Simulation summary

Formula  Space group  Case  observed  Theory  Atomic volume [Å³/atom]
triclinic Rb7Na4Ce4CuF24  P1  -  -  r²SCAN+U  18.3
tetragonal hafnium silicate  I41/amd  -  volume 10.73 Å³/atom (diffraction)  r²SCAN  10.8
monoclinic Rb2SiS3  C2/m  -  volume 29.48 Å³/atom (296 K, diffraction)  r²SCAN+rVV10  29.0
KTaO3  Pnma  -  KTaO3 (Pm-3m): volume 12.69 Å³/atom (298 K, diffraction)  r²SCAN  15.2
tetragonal PtZnGa  P42/mmc  -  -  r²SCAN  17.2
tetragonal TiRh4In3  I4/mmm  -  -  r²SCAN  16.0
tetragonal VCrIr2  P4/mmm  -  -  r²SCAN  13.6
triclinic Sr4Hf3GeO12  P-1  -  -  r²SCAN  13.0
monoclinic Ag3MgF6  P21/c  -  -  r²SCAN  13.3
monoclinic Fe5CoGe6  P2/m  -  -  r²SCAN  14.5
zinc silicate phase IV  -  -  Zn2SiO4 (R-3): volume 12.46 Å³/atom (diffraction)  r²SCAN  11.5
tetragonal Th2Au2Hg  P4/mbm  -  -  r²SCAN  25.4
triclinic Ca7InNb8F48  P-1  -  -  r²SCAN  18.2
tetragonal NaBa7(O2)8  I4mm  -  -  GGA-PBEsol  15.9
Nb4GaC3  P63/mmc  no spin  -  r²SCAN  12.9
hexagonal Th2Mn12P7  P-6  -  -  r²SCAN+rVV10  14.4